compound  space group  system  measured  method  remark  result
Mn6FeCo5 (001)  Immm  slab thickness = 11.9 Å  -  PBEsol  -  net spin moment 1.9 Bohr magnetons per atom
zinc metasilicate  Ibam  -  -  r2SCAN0  -  theoretical largest spacing between adjacent energy levels near the Fermi level 6.403 eV; theoretical occupied-unoccupied gap 6.403 eV
Ba3CuIn (010)  C2/m  slab thickness = 8.6 Å  -  HSEsol  -  density of states N(E) averaged over approximately EF ± 0.2 eV 0.853 states/eV per atom
PtNi6AgAl8  Cmmm  neutral Ni vacancy (site 2 of 3), 32-atom cell  -  r2SCAN  -  density of states N(E) averaged over approximately EF ± 0.4 eV 0.342 states/eV per atom
Fe4ZnGa (100)  C2/m  slab thickness = 14.0 Å  -  r2SCAN  -  net spin moment 1.7 Bohr magnetons per atom
Au4Al (010)  Cmmm  slab thickness = 9.7 Å  bulk Au4Al (P213): band gap = 0 eV (a metal, no gap)  PBEsol  -  theoretical VBM–CBM gap 0.0 eV
Zn4C4PN7  P1  -  -  r2SCAN  -  harmonic mean of the directional hole effective masses 1.772 m₀; excess enthalpy over a mechanical mixture of I-42d ZnCN2 and I-42d ZnCP2 21.77 meV/atom
TaNb2MoGe8  Pm  Al substituting for Ge (site 1 of 8), 1 in 16  -  vdW-DF2  -  density of states N(E) averaged over approximately EF ± 0.4 eV 0.598 states/eV per atom
Zr6C3O2  C2/m  neutral O vacancy, 33-atom cell  -  PBEsol  -  density of states N(E) averaged over approximately EF ± 0.4 eV 0.326 states/eV per atom
Mn2GeI6  P-31m  sheet, 2 monolayers  -  SCAN+rVV10  not the ground state  theoretical VBM–CBM gap 2.5 eV
PbN3Br  P21/m  -  -  PBEsol  -  average distance between Pb and its 5 nearest neighbours 2.814 Å
RbLiCrO4  P31c  oxygen-site chlorine (5-fold site), 1 in every 24 substituted  -  r2SCAN  -  total spin moment ms of the cell 1 μB; max. atomic spin moment ms 0.805 μB
CuBS2  I-42d  Zn substituting for B, 1 in 10  CuBS2 (I-42d): optical gap = 3.61 eV (at an unstated temperature, by diffuse reflectance, on a powder)  PBEsol  -  theoretical largest spacing between adjacent energy levels near the Fermi level 1.755 eV; theoretical occupied-unoccupied gap 0.000 eV
WHg2TlF6  Immm  fluorine-site chlorine (site 1 of 2), 1 in every 18 substituted  -  HSE06  -  density of states N(E) averaged over approximately EF ± 0.4 eV 0.310 states/eV per atom
BaRhIrSn2  I-4m2  (100) surface, 4.4 Å film  -  r2SCAN  -  electron work function 3.8 eV
Nb2Mo2S7Se  Pm  sulfur-site antimony (site 2 of 7), 1 in every 14 substituted  -  r2SCAN+rVV10+SOC  -  density of states N(E) averaged over approximately EF ± 0.4 eV 0.465 states/eV per atom